Simulation summary

Task: estimate the DFT-PBE result for the (11-20) surface of RhCo [R-3m] (6.6 Å film).
Answer: calculated band gap E_g 0.00 eV

Q: What does DFT-PBE give for theta-Al₂Cu [I4/mcm]?
A: The cell length a is 6.053 Å, the c-axis length is 4.884 Å, the volumetric mass density is 4.361 g/cm3, the mean nearest-neighbour (NN) spacing is 2.538 Å and the shortest interatomic distance is 2.442 Å.
Experiment gives it a = 6.063, c = 4.872 Å (CuAl2 type (tI12)) and a density of 4.36 g/cm³ (θ).

Task: estimate the vdW-DF-cx result for a tantalum-for-zirconium substitution (Ta_Zr) in cubic Laves phase ZrMo₂ (1 of 8 replaced).
Answer: density of electronic states g(E) within roughly 0.4 eV on either side of the Fermi level 0.637 states/eV per atom

Q: What does DFT (LDA) give for the (110) surface of Na2Te [Fm-3m] (12.9 Å film)?
A: The calculated lowest direct bandgap is 1.927 eV.

Task: estimate the PBE+D3(BJ) result for a nanosheet of MoReS₄ [Pmma] (thickness 1 layer).
Answer: cleavage energy E_cl 0.58 J m⁻²

Q: What does DFT (LDA) give for neutral antisite zinc on the selenium sublattice (Zn_Se) (site 2 of 5) in Cd₅ZnSSe₅ [P3m1] (36-site supercell, all Δμ = 0 relative to the elemental phases) (remark: doubtful: it includes the strain energy of another functional's geometry)?
A: The E_form is 3.75 eV.

Task: estimate the DFT-PBE result for TaSiAs [P4/nmm].
Answer: cell volume per atom 16.3 Å³ per atom
In experiments on TaSiAs (P4/nmm), the volume is 16.03 Å³/atom (diffraction).

Q: What does vdW-DF2 give for perovskite BaSnO₃?
A: The shear modulus (VRH average) is 79.46 GPa, the Hill-averaged Young's modulus is 189.5 GPa, the C11 is 205.2 GPa, the C12 is 51.44 GPa, the C44 is 81.21 GPa and the Poisson's ratio ν_H in the Hill approximation is 0.193.
In experiments on it, the shear modulus is 99.9 GPa (ceramic, 298 K, 95% dense), the Young's modulus is 244 GPa (ceramic, 298 K, 95% dense) and the Poisson's ratio is 0.22 (cubic, ceramic).

Task: estimate the DFT-PBEsol result for InAlGa2As2Sb2 [Pm].
Answer: cell volume per atom 27.0 Å³ per atom

Q: What does hybrid DFT (HSE06) give for the (100) ZrTiO₄ surface [Pmn2₁] (film 7.8 angstroms in thickness)?
A: The ionization potential is 8.40 eV.

Q: What does DFT (r2SCAN) give for a (100)-oriented slab of AgCu₂Sn (slab thickness of about 9 Å, indexed in the ordered cell, Sn atoms nearest the surface replaced with Ta)?
A: The density of electronic states g(E) within roughly 0.2 eV on either side of the Fermi level is 0.590 states/eV per atom.

Q: What does DFT (LDA) give for the (0001) alpha-Ti₂O₃ surface (film 7.0 angstroms in thickness) (remark: doubtful: it includes the strain energy of another functional's geometry)?
A: The surface energy per unit area is 1.98 J m⁻².